compound  space group  case  theory  remark  result  measured
NbAu5  Cmmm  -  r2SCAN  -  lattice parameter along the a axis 4.386 Å; b-axis lattice constant 12.05 Å; lattice parameter c 4.006 Å; ρ 16.91 g/cm³; average nearest-neighbour interatomic distance 2.810 Å; shortest bond length from Au to its first coordination sphere 2.808 Å  -
BeHgMg2Se4  R3m  -  MACE-MPA-0 (machine-learned potential)  -  V/N 25.4 A^3/atom  -
InAl2B2As5  R3m  -  r2SCAN+D3(BJ)  -  V/N 20.0 A^3/atom  -
SrBiBS4  C2/m  -  PBEsol  doubtful  average electron effective mass 0.41 m0  -
Zr2MoAu  Fm-3m  on the lattice of Ti2MoAu  PBEsol  -  calculated bandgap 0.00 eV  -
m-ZrO2  -  -3.6% uniaxial strain along [010]  HSE06  -  calculated bandgap 5.49 eV  unstrained ZrO2 (P21/c): band gap 5.5 eV
Ir5LiAl4  P4/mmm  -  BEEF-vdW  -  V/N 13.5 A^3/atom  -
ε-Co3N  -  -1.5% biaxial strain in the (11-20) plane  PET-OMat-S (machine-learned potential)  -  V/N 9.5 A^3/atom  -
HgPb2Br4  C2/m  -  rev-vdW-DF2  -  directionally averaged hole effective mass (harmonic mean) 0.426 m0; VRH shear modulus G 3.92 GPa; polycrystalline Young's modulus (Hill) 10.28 GPa; Poisson's ratio (Voigt–Reuss–Hill average) 0.310; longitudinal sound velocity v_l (polycrystalline) 1.583 km s⁻¹  -
MgSnBi2  I-42d  -  r2SCAN+D3(BJ)  doubtful: it includes the strain energy of another functional's geometry  heat of formation -0.02 eV atom⁻¹  -
TiAl3  I4/mmm  on the lattice of CrAl3  PBEsol  -  DOS within ~0.4 eV of E_F 0.490 states/eV per atom; max. Γ phonon freq. (computed cell) 410.5 cm⁻¹  -
AgAlTe2  R-3m  -  r2SCAN  -  average electron effective mass 0.31 m0  -
Sc3Mn2Zn  P4/mmm  -  HSE06  doubtful  V/N 20.2 A^3/atom  -
PtSn2Se6  R-3  -  r2SCAN+D3(BJ)  without LO-TO splitting  top zone-centre optical mode 239 cm⁻¹  -
IrCu8  I4/mmm  +1.5% uniaxial strain along [110]  PET-MAD-S 1.6 (machine-learned potential)  -  frequency of the lowest Γ-point optical mode (negative values denote imaginary frequencies) 118.3 cm⁻¹  -
Ba2GdTaO6  Fm-3m  -  HSE06  -  calculated bandgap 4.90 eV  -
NbTaW  Imma  -  r2SCAN  -  V/N 18.1 A^3/atom  -
cubic spinel Zn2SiO4  -  -  MACE-MPA-0 (machine-learned potential)  -  heat of formation -2.05 eV atom⁻¹  Zn2SiO4 (willemite, R-3): formation enthalpy -1636.5 kJ/mol (298 K)
Ta2WZn  P4/mmm  -  optB88-vdW  -  DOS within ~0.4 eV of E_F 0.499 states/eV per atom  -
SnSi2  P3m1  +2.4% biaxial strain in the (0001) plane  r2SCAN  -  strain energy per atom 13.89 meV atom⁻¹; average in-plane stress (tensile positive) 3.601 GPa  -
ordered Cd0.5Mg0.5S  Pmn21  -2.4% uniaxial strain along [001]  HSE06  -  calculated bandgap 3.08 eV  -
AgSbSe2S  Cmc21  -  PBEsol  -  max. Γ phonon freq. (computed cell) 325.9 cm⁻¹  -
Ca2Mg2AsS2Cl  Imm2  -  vdW-DF3-opt1  -  frequency of the lowest Γ-point optical mode (negative values denote imaginary frequencies) -55.54 cm⁻¹  -
InRhF6  R-3  -  rev-vdW-DF2  -  heat of formation -1.99 eV atom⁻¹  -
TiNi6Si4  P-6m2  -  PET-OMat-S (machine-learned potential)  -  C44 89.60 GPa; Poisson's ratio (Voigt–Reuss–Hill average) 0.327; longitudinal sound velocity v_l (polycrystalline) 6.552 km s⁻¹; S-wave velocity of the polycrystalline material 3.320 km s⁻¹; Debye temperature from elastic constants 484.1 K  -
NaBaAs  F-43m  -  CAM-B3LYP  -  V/N 35.1 A^3/atom  -
Cu2PS4  I-42m  +1.2% biaxial strain in the (001) plane  r2SCAN  -  frequency of the lowest Γ-point optical mode (negative values denote imaginary frequencies) 86.34 cm⁻¹  -
Mn3ZnC  Pm-3m  -1.2% biaxial strain in the (110) plane  MS-B86bl  -  V/N 12.1 A^3/atom  -
VPt  P21/m  -  PBEsol  doubtful: it relaxed to a cell whose proportions differ from the given one's by over 8%  V/N 13.8 A^3/atom  VPt (P4/mmm): volume 14.08 Å³/atom (diffraction)
Ga5AlN6  Cmmm  +1% biaxial strain in the (001) plane  PBEsol  -  frequency of the lowest Γ-point optical mode (negative values denote imaginary frequencies) 142.2 cm⁻¹  -
Al7P2As2Sb3  R3m  -  PET-OMat-S (machine-learned potential)  -  V/N 25.4 A^3/atom  -
Ag4In3SnSb4  Pm  -  PBEsol  -  calculated bandgap 0.00 eV  -